First-principles data

formula  space group  case  measured  functional  V/N [Å^3/atom]
C49 HfSi2  Cmcm  +1.5% biaxial strain in the (010) plane  unstrained HfSi2 (Cmcm): volume 16.23 Å³/atom (diffraction)  r²SCAN  16